{"formula": "B2Fe5Si", "sg": "I4/mcm, tetragonal", "case": "ε_[001] = +1.5%, uniaxial", "xc": "PBE", "V/N [Å³ per atom]": 9.9}
{"formula": "molybdenum diselenide", "case": "nanosheet", "xc": "PBE0@PBE", "VBM depth below vacuum [eV]": 5.86}
{"formula": "HgSSeZn", "sg": "P3m1, trigonal", "xc": "PBEsol", "remark": "without LO-TO splitting", "maximum zone-center phonon frequency (no LO-TO splitting) [cm-1]": 311}
{"formula": "Cd2ZnS3", "sg": "C2", "case": "+2% biaxial strain in the (001) plane, other dimensions held", "xc": "PBEsol", "calculated bandgap [eV]": 1.10}
{"formula": "wurtzite indium nitride", "sg": "P63mc, hexagonal", "xc": "r²SCAN0", "calculated minimum direct energy gap [eV]": 1.420, "lab value": "band gap = 0.71 eV (10 K)"}
{"formula": "S2Se3Te3Ti4", "sg": "P3m1, trigonal", "case": "constrained to the Mo4S2Se3Te3 lattice", "xc": "r²SCAN+rVV10", "calculated bandgap [eV]": 0.00}
{"formula": "Hf3S4Te4W", "sg": "P3m1, trigonal", "xc": "PBE", "DOS near E_F (about ±0.4 eV) [states/eV per atom]": 0.537}
{"formula": "Ti2W5", "sg": "Fmmm, orthorhombic", "case": "ε_[001] = -0.75%, uniaxial", "xc": "PBEsol", "a [Å]": 3.151, "length of lattice vector b [Å]": 4.496, "lattice parameter c [Å]": 30.89, "crystallographic density D_x [g/cm³]": 15.40, "average nearest-neighbor distance [Å]": 2.703, "shortest W–neighbor distance in the first coordination shell [Å]": 2.697}